First-principles data

According to GGA-PBEsol, CaMoSe4 (I4_1/a, #88) (remark: without LO-TO splitting) has an ω_max(Γ) of 336 cm-1.
According to r²SCAN, Cd2Zr3O8 (C2/m, #12) (-0.8% [001] uniaxial strain) (remark: without LO-TO splitting) has an ω_max(Γ) of 659 cm-1.
At the MACE-MPA-0 (machine-learned potential) level, PdNi2AgSn2 (Cmmm, #65) (remark: without LO-TO splitting) shows an ω_max(Γ) of 210 cm-1.
At the vdW-DF2 level, chalcopyrite zinc tin diarsenide (I-42d, #122) (-1.6% [001] uniaxial strain) (remark: doubtful: differences from other cells or methods may come from unequal k-meshes, smearings or other settings; without LO-TO splitting) shows an ω_max(Γ) of 200 cm-1.
According to GGA-PBEsol, Ta2Mo4C3N3 (P3m1, #156) (remark: without LO-TO splitting) has an ω_max(Γ) of 741 cm-1.
At the r²SCAN level, CdMnCr4Se8 (F-43m, #216) (fixed MgMnCr4Se8 cell) (remark: without LO-TO splitting) shows an ω_max(Γ) of 295 cm-1.
According to PET-OMAD-S (machine-learned potential), half-Heusler LiCaP (remark: without LO-TO splitting) has an ω_max(Γ) of 283 cm-1.
At the rVV10 level, TaSe2 (tantalum(IV) selenide) (R-3m, #166) ((0001) in-plane biaxial strain of +1%) (remark: without LO-TO splitting) shows an ω_max(Γ) of 246 cm-1.
At the LDA level, rhombohedral graphite (carbon) (R-3m, #166) (remark: doubtful: it relaxed to a cell whose proportions differ from the given one's by over 8%; without LO-TO splitting) shows an ω_max(Γ) of 1619 cm-1. In experiments on C (diamond, Fd-3m), the highest zone-centre phonon is 1332 cm⁻¹ (single crystal, T2g, Raman).
At the HSE level, Nb2Ga (I4/mmm, #139) (remark: without LO-TO splitting) shows an ω_max(Γ) of 212 cm-1.
At the HISS level, NiAgIn4 (P4/mmm) (remark: without LO-TO splitting) shows an ω_max(Γ) of 189 cm-1.
At the GGA-PBEsol level, V2Au (C2/m, #12) (uniaxially strained by -2.4% along [001], zero transverse strain) (remark: without LO-TO splitting) shows an ω_max(Γ) of 322 cm-1.
According to GGA-PBEsol, Ga4BAs5 (I-4m2, #119) (+1% [100] uniaxial strain) (remark: without LO-TO splitting) has an ω_max(Γ) of 563 cm-1.
According to r²SCAN, Al5C3N (P63mc) (+2% biaxial strain in the (0001) plane, other dimensions held) (remark: without LO-TO splitting) has an ω_max(Γ) of 881 cm-1. Experiment gives unstrained Al5C3N (P63mc) a highest zone-centre phonon of 855 cm⁻¹ (powder, Raman backscattering).
According to GGA-PBEsol, ordered InAl0.5Ga0.5BAs3 (P1, #1) (fixed In2AlGaB2P6 cell) (remark: without LO-TO splitting) has an ω_max(Γ) of 704 cm-1.
At the HSE06+D3 level, Mg2Al2S2Se3 (P-3m1) (remark: without LO-TO splitting) shows an ω_max(Γ) of 583 cm-1.
At the r²SCAN level, Cu2In2S3Te (C2) (+1.2% shear strain between [100] and [010]) (remark: without LO-TO splitting) shows an ω_max(Γ) of 303 cm-1.
According to r²SCAN, Cs4Pt2S2TeSe (Cm) (at 6 GPa) (remark: without LO-TO splitting) has an ω_max(Γ) of 334 cm-1.
At the GGA-PBEsol level, CaRh2InSi (I4mm) (at 5 GPa) (remark: without LO-TO splitting) shows an ω_max(Γ) of 400 cm-1.
At the rVV10 level, As2OS2 (P4/nmm) (remark: without LO-TO splitting) shows an ω_max(Γ) of 477 cm-1.
According to r²SCAN, CuAgGa2S2Se2 (P1) (remark: without LO-TO splitting) has an ω_max(Γ) of 342 cm-1.
According to MACE-MPA-0 (machine-learned potential), Rh2ZnAl (Fm-3m, #225) (-1% [001] uniaxial strain) (remark: without LO-TO splitting) has an ω_max(Γ) of 284 cm-1.
According to r²SCAN, PdCu4Bi (F-43m) (on the lattice of PdCu4Sb) (remark: without LO-TO splitting) has an ω_max(Γ) of 325 cm-1.
At the GGA-PBEsol level, Cs2LiTlCl6 (Fm-3m, #225) ((001) in-plane biaxial strain of +1.5%) (remark: without LO-TO splitting) shows an ω_max(Γ) of 257 cm-1.